Calculated properties

Q: What does DFT-HSE06 give for cubic BiPdGd(110) surface [F-43m] (film 4.7 angstroms in thickness)?
A: The maximum local spin moment is 7.060 μ_B.

Q: What does BLYP give for cubic NbFeBa$_{2}$O$_{6}$ [Fm-3m] (remark: not the ground state)?
A: The maximum local spin moment is 3.812 μ_B.

Task: estimate the DFT-HSE06 result for monoclinic ZrMnSrN$_{3}$(010) surface [P2$_{1}$/m] (film 9.9 angstroms in thickness).
Answer: maximum local spin moment 2.352 μ_B

Q: What does rVV10 give for monoclinic MnTe$_{2}$S$_{6}$ [C2/m]?
A: The maximum local spin moment is 2.753 μ_B.

Task: estimate the DFT-r2SCAN result for a neutral Li vacancy in Fr2LiInCl6 [Fm-3m] (40-atom cell).
Answer: maximum local spin moment 0.052 μ_B

Task: estimate the DFT-r2SCAN result for triclinic Rh$_{2}$BaF$_{12}$ [P-1].
Answer: maximum local spin moment 1.056 μ_B

Q: What does r2SCAN+rVV10 give for N substituting for B (3-fold site) in MgCrFe2B4 [Pmmm] (1 in 16)?
A: The maximum local spin moment is 2.045 μ_B.

Task: estimate the DFT-r2SCAN result for trigonal VMnCsCl$_{6}$(11-20) surface [P312] (film 12.6 angstroms in thickness).
Answer: maximum local spin moment 4.551 μ_B

Task: estimate the optB88-vdW+U result for FeZrBr6 [C2/m].
Answer: maximum local spin moment 3.661 μ_B

Q: What does LDA+U give for AmOCl [P4/nmm]?
A: The maximum local spin moment is 5.329 μ_B.

Q: What does DFT-r2SCAN give for rhombohedral NiCoY$_{2}$O$_{6}$ [R-3]?
A: The maximum local spin moment is 1.492 μ_B.

Task: estimate the r2SCAN+D3(BJ) result for H on the O site ($\mathrm{H_{O}}$) (site 2 of 2) in tetragonal V$_{2}$BiYO$_{8}$ [I-4m2] (x_H = 12.5%) (remark: doubtful: differences from other cells or methods may come from unequal k-meshes, smearings or other settings).
Answer: maximum local spin moment 0.692 μ_B

Task: estimate the TM result for tetragonal CrRb$_{2}$H$_{5}$ [P4/mmm] (remark: not the ground state).
Answer: maximum local spin moment 2.895 μ_B

Task: estimate the DFT-r2SCAN result for C on the O site ($\mathrm{C_{O}}$) (site 2 of 8) in triclinic TaBiO$_{4}$ [P-1] (x_C = 6.25%) (remark: doubtful: two programs disagree under PBEsol).
Answer: maximum local spin moment 1.134 μ_B

Q: What does DFT-PBEsol give for rhombohedral CoBaS$_{2}$O$_{8}$ [R-3]?
A: The maximum local spin moment is 2.588 μ_B.

Q: What does TASK give for ilmenite NiTiO3 [R-3] (remark: not the ground state)?
A: The maximum local spin moment is 1.671 μ_B.
In the lab, it shows an ordered moment of 2.25 μB (ilmenite, for Ni).

Task: estimate the r2SCAN+rVV10 result for trigonal MnBaP$_{2}$Se$_{8}$(10-10) surface [P-3] (film 5.3 angstroms in thickness).
Answer: maximum local spin moment 3.923 μ_B

Task: estimate the DFT-PBEsol result for monoclinic MoLi$_{2}$OF$_{5}$ [Cm] (remark: doubtful: differences from other cells or methods may come from unequal k-meshes, smearings or other settings).
Answer: maximum local spin moment 0.510 μ_B

Task: estimate the HISS result for an atomically thin sheet of monoclinic CoMnO$_{4}$ [C2/m] (1 ML).
Answer: maximum local spin moment 2.829 μ_B

Q: What does DFT-r2SCAN give for the (10-10) surface of NiRhF6 [R-3] (5.7 Å film)?
A: The maximum local spin moment is 1.774 μ_B.

Q: What does rMS-RPBEl give for monoclinic NiBa$_{2}$B$_{2}$O$_{6}$(100) surface [C2/m] (film 12.3 angstroms in thickness)?
A: The maximum local spin moment is 1.713 μ_B.

Task: estimate the r2SCAN+D3(BJ)-ATM result for Re on the Ge site ($\mathrm{Re_{Ge}}$) in lithium niobate-type ZnGeO$_{3}$ (sublattice concentration 1/8) (remark: doubtful: differences from other cells or methods may come from unequal k-meshes, smearings or other settings).
Answer: maximum local spin moment 1.685 μ_B

Task: estimate the DFT-r2SCAN result for the (100) dittmarite-type KH2NiPO5 surface (film thickness 5.5 Å).
Answer: maximum local spin moment 1.635 μ_B

Q: What does DFT-HSE06 give for tetragonal Pr$_{2}$S$_{2}$Te [I4/mmm]?
A: The maximum local spin moment is 1.898 μ_B.

Task: estimate the DFT-r2SCAN result for orthorhombic Mn$_{2}$CrSrF$_{8}$ [Cmmm] (remark: not the ground state).
Answer: maximum local spin moment 4.424 μ_B

Q: What does DFT-HSE06 give for monoclinic ZnNi$_{4}$O$_{5}$ [C2/m] (remark: not the ground state)?
A: The maximum local spin moment is 1.745 μ_B.

Task: estimate the r2SCAN+rVV10 result for hexagonal AlCrLa$_{3}$S$_{7}$ [P6$_{3}$].
Answer: maximum local spin moment 3.541 μ_B

Task: estimate the DFT-r2SCAN result for trirutile Ta$_{2}$NiO$_{6}$.
Answer: maximum local spin moment 1.677 μ_B
Experiment gives it an ordered moment of 1.93 μB (for Ni, at 2 K, by neutron diffraction, on a powder).

Task: estimate the HSEsol result for an atomically thin sheet of monoclinic Pt$_{2}$MnSe$_{6}$ [C2/m] (2L).
Answer: maximum local spin moment 3.686 μ_B

Task: estimate the DFT-PBEsol result for double perovskite InOsCa$_{2}$O$_{6}$ (remark: not the ground state).
Answer: maximum local spin moment 1.516 μ_B

Q: What does r2SCAN+SOC give for tetragonal UOS [P4/nmm]?
A: The maximum local spin moment is 1.893 μ_B and the largest orbital moment magnitude on any atom is 1.190 μ_B.
Experimentally, it has an ordered moment of 1.9 μB (for U, 4.2 K).

Q: What does DFT-HSE06 give for a neutral vacancy on the O sublattice ($\mathrm{v_{O}}$) in a sheet of VOF$_{3}$ (40-atom host supercell) (remark: doubtful: two programs disagree under PBEsol)?
A: The maximum local spin moment is 1.512 μ_B.